Computed values

Formula	Symmetry	Case	Method	Remark	Result	expt.
PdZnAl4	R-3m	-	PET-MAD-S 1.6 (machine-learned potential)	-	atomic volume 17.3 Å³ per atom	-
ordered GaP0.5As0.5	P3m1	(11-20) facet, 7.8 Å thick layer	LDA	-	ionization potential (IP) 5.56 eV	-
Co2NiSi6	P-3m1	(11-20) facet, 7.5 Å thick layer	PBEsol	-	surface energy 1.87 J/m^2	-
SnSi2S6	C2	-	PBE+D3	doubtful	mh* (harmonic average over directions) 1.731 m0	-
ZrMoWN3	Cmc21	-	PET-MAD-S 1.6 (machine-learned potential)	-	K0 272 GPa	-
Ag3Ge	P-6m2	(11-20) facet, 4.3 Å thick layer	PBE	-	work function Φ 4.35 eV	-
V2CO2	I-4m2	-	LDA	-	calculated electronic band gap 0.00 eV	-
TaNbCN	Imm2	(100) surface, 4.5 Å film	PBEsol	-	DOS near EF (about ±0.2 eV) 0.741 states/eV per atom	-
Zr5CN4	I4/mmm	-	LDA	-	calculated electronic band gap 0.00 eV	-
TiSe2 (titanium(IV) selenide)	-	Ti-site Hf in a sheet, 25% Hf-doped	RPBE+SOC	doubtful	DOS near EF (about ±0.4 eV) 0.227 states/eV per atom	-
Co3Pd	Imm2	(100) facet, 7.7 Å thick layer	PBEsol	-	⟨dNN⟩ 2.383 angstrom; film thickness t from the outermost nuclear positions 6.817 angstrom; minimum nearest-neighbour distance 2.314 angstrom	-
RhMnS4	P21/c	-	PBEsol	-	minimum nearest-neighbour distance 2.198 angstrom	-
vacancy-ordered double perovskite Cs2TeCl6	Fm-3m	(111) surface, 12.1 Å film	PBEsol	-	ionization potential (IP) 6.07 eV	-
Sc2Sb2Se4TeS	-	sheet	PBEsol	doubtful: the cell and its end members may not have kept one structure	ΔE_mix vs. isostructural 2D ScSbSe2Te and 2D ScSbSe2S -1.767 meV/atom	-
rutile-type iridium(IV) oxide	-	O-site H, 1 in every 16 substituted	PBEsol	-	DOS near EF (about ±0.4 eV) 0.475 states/eV per atom	-
IrPt	Pmmn	Cu substituting for Pt, 1 in 16	PBEsol	-	substitution energy -0.08 eV	-
TiSiN2O	Cm	-	PBE	-	me* 1.85 m0	-
Al6GaBAs8	P3m1	-	HSE06	doubtful: it includes the strain energy of another functional's geometry	enthalpy of mixing ΔH_mix from the P3m1 end members Al3GaAs4 and Al3BAs4 9.899 meV/atom	-
AlGaAs2	P3m1	(11-20) surface, 8.0 Å film	PBE+D3(BJ)	-	ionization potential (IP) 5.28 eV	-
MgSiN2 (magnesium silicon nitride)	R-3m	(11-20) facet, 7.1 Å thick layer	r2SCAN	-	⟨dNN⟩ 1.888 angstrom; film thickness t from the outermost nuclear positions 5.960 angstrom; minimum nearest-neighbour distance 1.778 angstrom	-
ordered Ga0.5Al0.5Sb	R3m	(11-20) facet, 4.4 Å thick layer	PET-OMAD-S (machine-learned potential)	-	surface energy 0.50 J/m^2	-
Ga3Sb2P	Imm2	P-site Te, 20% Te-doped	PBEsol	-	calculated E_LUMO − E_HOMO 0.000 eV; calculated largest spacing between adjacent energy levels near the Fermi level 0.238 eV	-
cubic SrZrO3	Pm-3m	-	r2SCAN	-	atomic volume 14.3 Å³ per atom	SrZrO3 (Pnma): volume 13.79 Å³/atom (diffraction)
LaIn3	Pm-3m	(111) facet, 10.9 Å thick layer	LDA	-	work function Φ 3.81 eV	-